Calculated properties

| Crystal | Space group | System | Functional | Remark | Calculated band gap [eV] | experiment |
|---|---|---|---|---|---|---|
| orthorhombic BWO | Aea2 | uniaxially strained by -1.5% along [010] | evGW0@r²SCAN | - | 3.69 | - |
| SrMgInZn | R3m | - | PBEsol | - | 0.00 | - |
| tetragonal TaTiRu3Co3 | P4mm | - | WC | - | 0.00 | - |
| BAl3Sb4 | R3m | at 0.5 GPa | HSE06 | doubtful | 0.21 | - |
| orthorhombic NaLi2Zr3Rh3Sn3 | Imm2 | - | HSE06 | - | 1.71 | - |
| Rh2O3(II)-type gallia | - | - | DD-r²SCANH | - | 5.47 | Ga2O3 (monoclinic, C2/m): band gap 4.9 eV |
| Zr2CO | R-3m | - | OFR2 | - | 0.00 | - |
| Ge3Se4O2 | P1 | -2.4% biaxial strain in the (010) plane | DD-r²SCANH | - | 2.56 | - |
| orthorhombic NiRu3Co4 | C222 | - | HSE06 | - | 0.00 | - |
| monoclinic AgGaSe2O8 | C2/m | - | r²SCAN0 | - | 4.29 | - |
| L10 CoPt | - | uniaxially strained by +2.4% along [110] | BEEF-vdW | - | 0.00 | unstrained CoPt (phase not stated): band gap 0 eV (metallic, no gap) |
| PbSnO3 | R-3 | - | HISS | - | 4.70 | PbSnO3 (Fd-3m): band gap 2.8 eV (powder, UV-vis diffuse reflectance) |